With PET-OMat-S (machine-learned potential), we obtain for orthorhombic Au4Pt3 [Imm2, no. 44] a heat of formation of 0.03 eV atom⁻¹.
With PET-OMat-S (machine-learned potential), we obtain for orthorhombic Ti4RuCu3 [Pmm2, no. 25] a polycrystalline shear modulus in the Voigt-Reuss-Hill approximation of 55.12 GPa, a Young's modulus (Voigt–Reuss–Hill average) of 145.2 GPa, a ν_VRH of 0.317, a polycrystalline longitudinal elastic wave velocity vl of 5.465 km s⁻¹, a polycrystalline transverse sound velocity of 2.828 km s⁻¹ and a Debye temperature from elastic wave velocities of 386.1 K.
Calculations on tetragonal Y2Co5P2 [P4/mmm, no. 123] (-3% (001) biaxial strain) with DFT-r2SCAN yield a near-Fermi-level density of states (DOS, window half-width ≈ 0.2 eV) of 0.547 states/eV per atom.
Calculations on monoclinic C28H14O6 [P21/c, no. 14] (pressurized to 2 GPa) with HSE06+D3(BJ) yield an effective mass of electrons of 1.96 m₀.
With HSEsol, we obtain for orthorhombic Fe5Co6Ga [Cmmm, no. 65] a near-Fermi-level density of states (DOS, window half-width ≈ 0.4 eV) of 0.134 states/eV per atom, a DOS spin polarization near EF of 80.64 % and a largest on-site spin moment of 3.235 μB.
Calculations on PbInN [P4/nmm] with MVS yield a near-Fermi-level density of states (DOS, window half-width ≈ 0.2 eV) of 0.273 states/eV per atom.
With DFT-r2SCAN, we obtain for Na2WBr6 [Fm-3m] a heat of formation of -1.05 eV atom⁻¹.
Calculations on tetragonal Be2Cd3SSe4 [I-4m2, no. 119] (+3% (001) biaxial strain) with DFT-HSE06 yield a theoretical minimum vertical band gap of 2.084 eV, an energy relative to the unstrained structure of 8.549 meV per atom and a mean in-plane stress σ∥ (positive = tensile) of 2.032 GPa.
Calculations on tetragonal V2MnPd9 [P4/mmm, no. 123] (same cell size and shape as Nb2MnPd9) with PET-OMat-S (machine-learned potential) yield a polycrystalline shear modulus in the Voigt-Reuss-Hill approximation of 62.10 GPa, a Young's modulus (Voigt–Reuss–Hill average) of 160.3 GPa, a single-crystal elastic constant C11 of 187.6 GPa, a single-crystal elastic constant C12 of 99.73 GPa, a single-crystal elastic constant C13 of 99.98 GPa and a single-crystal elastic constant C33 of 175.7 GPa.
Calculations on cubic BaCa3O4 [Pm-3m, no. 221] (same cell size and shape as SrCa3O4) with DFT-r2SCAN yield a theoretical minimum vertical band gap of 2.380 eV.
With DFT-HSE06, we obtain for tetragonal Zr3Ir2Cu [P4/mmm, no. 123] a theoretical Eg of 0.00 eV.
With r²SCAN+rVV10, we obtain for trigonal Hf2SnSSe5 [P3m1, no. 156] (+2% (0001) biaxial strain) a reciprocal of the direction-averaged inverse hole effective mass of 0.312 m₀.
Calculations on A15 Cr3Rh (-0.5% (001) biaxial strain) with r²SCAN-L yield a near-Fermi-level density of states (DOS, window half-width ≈ 0.2 eV) of 1.636 states/eV per atom, an energy relative to the unstrained structure of 0.927 meV per atom and a mean in-plane stress σ∥ (positive = tensile) of -2.459 GPa.
With DFT-PBEsol, we obtain for Hf3TiRh4Si4 [Cm] a heat of formation of -1.09 eV atom⁻¹.
Calculations on orthorhombic CoAlNO [Pmc21, no. 26] with DFT-HSE06 (remark: not the ground state) yield a V/N of 11.0 A^3/atom.
Calculations on rhombohedral barium hexafluoroiridate(IV) (BaIrF6) [R-3m, no. 166] with AM05 yield a near-Fermi-level density of states (DOS, window half-width ≈ 0.2 eV) of 0.943 states/eV per atom, a DOS spin polarization near EF of -96.41 % and a largest on-site spin moment of 0.679 μB.
With AM05, we obtain for cubic MnNi7 [Im-3m, no. 229] a net magnetization of 0.90 μ_B/atom.
Calculations on trigonal ScAgSe2 [P-3m1, no. 164] (+2.25% biaxial (10-10) strain at constant perpendicular cell length) with DFT-PBEsol (remark: doubtful) yield an effective mass of electrons of 0.46 m₀.
With BEEF-vdW, we obtain for rhombohedral Sc3In3SnSe8 [R-3m, no. 166] a near-Fermi-level density of states (DOS, window half-width ≈ 0.4 eV) of 0.167 states/eV per atom.
Calculations on rhombohedral Pd3Te8 [R-3, no. 148] with DFT-r2SCAN yield an a-axis length of 9.497 Å, a length of lattice vector c of 10.81 Å, a theoretical density of 7.910 g/cm^3, an avg. NN distance rNN of 2.690 Å, a shortest Te–neighbor distance in the first coordination shell of 2.673 Å and a d_max from Te to its first coordination shell of 3.197 Å.
Calculations on orthorhombic GdNiIn2 [Cmcm, no. 63] with DFT-PBEsol yield a heat of formation of -0.50 eV atom⁻¹.
Calculations on Cr3Si-type Mo3Sn with WC yield a near-Fermi-level density of states (DOS, window half-width ≈ 0.2 eV) of 0.571 states/eV per atom.
With r²SCAN+D3(BJ), we obtain for tetragonal Cu3BS4 [I-42m, no. 121] a near-Fermi-level density of states (DOS, window half-width ≈ 0.2 eV) of 0.594 states/eV per atom.
Calculations on Ga2AlP3 [C222] with DFT-r2SCAN yield a polycrystalline transverse sound velocity of 3.970 km s⁻¹ and a Debye temperature from elastic wave velocities of 480.3 K.
Calculations on monoclinic Ir2Co2PdAl5 [C2/m, no. 12] with optB88-vdW yield a theoretical Eg of 0.00 eV.
With DFT-PBEsol, we obtain for Pb2Cd2SnS5 [I4mm] (-1% biaxial strain in the (110) plane) a V/N of 22.7 A^3/atom.
Calculations on hexagonal Ti2FeN [P63/mmc, no. 194] with DFT-PBEsol yield a theoretical density of 6.088 g/cm^3, an avg. NN distance rNN of 2.187 Å, an a-axis length of 2.898 Å, a length of lattice vector c of 12.42 Å and an average Ti-site bond length (3 nearest neighbors) of 2.080 Å. Experiment gives it a = 3.007 Å (211 MAX phase, hexagonal, powder XRD).
With DFT-PBEsol, we obtain for In2Ga5 [R-3m] a heat of formation of 0.06 eV atom⁻¹.
Calculations on Ga2Si2O7 [C2/m] with GW (G0W0 from HSE06) yield a theoretical minimum vertical band gap of 6.942 eV.
With DFT-PBEsol, we obtain for Ba2ZnWO6 [Fm-3m] a polycrystalline shear modulus in the Voigt-Reuss-Hill approximation of 62.56 GPa, a Young's modulus (Voigt–Reuss–Hill average) of 163.8 GPa, a single-crystal elastic constant C11 of 197.0 GPa, a single-crystal elastic constant C12 of 115.8 GPa and a single-crystal elastic constant C44 of 83.57 GPa.
Calculations on W3Au [Pm-3n] (-1.6% uniaxial strain along [111]) with AM05 yield a tension-positive uniaxial stress of -2.003 GPa.
Calculations on tetragonal Cs2MnCl5Br [I4mm, no. 107] (magnetic ordering: UUD) with PBEsol+U yield a net magnetization of 0.11 μ_B/atom.